Simulation summary

Compound	Space group	Functional	Result	experiment
GdH5Mo2Nb2	I4/mmm, tetragonal	r2SCAN	shear modulus 68 GPa; Young's modulus 178 GPa	-
CrWF6	P312	r²SCAN+U	net magnetic moment 0.00 μB/atom	-
B3Li14Si3	Pm, monoclinic	PBE	formation energy -0.15 eV/atom	-
MnSb2O6	P-31m	HSE06	calculated band gap 2.84 eV	MnSb2O6 (P321): band gap = 1.78 eV (nanostructure, photoacoustic spectroscopy)
CdF4V	P2/c, monoclinic	HSE06	calculated band gap 1.63 eV	-
BaCu2GeO4	I222, orthorhombic	HSE06	volume 14.6 Å³/atom	-
Ag2InLi4	C2/m, monoclinic	PBEsol	density 5.10 g/cm³; states at Fermi level 0.37 per eV per atom	-
PdRh2Sn	Fm-3m, cubic	r2SCAN	density 11.55 g/cm³; energy above competing phases 83 meV/atom; cohesive energy 4.83 eV/atom; states at Fermi level 1.21 per eV per atom	-
NbPa3S4	Pm-3m, cubic	r2SCAN	bulk modulus 135 GPa	-
MoO(PO4)	P4/n	r²SCAN+rVV10	formation energy -2.27 eV/atom	-
FeO	C2/c, monoclinic	r²SCAN+U	density 5.79 g/cm³	FeO (Fm-3m): density = 5870 kg/m³
Bi2Ge2S2Se2Te	P-3m1, trigonal	r²SCAN+D4	net magnetic moment 0.00 μB/atom	-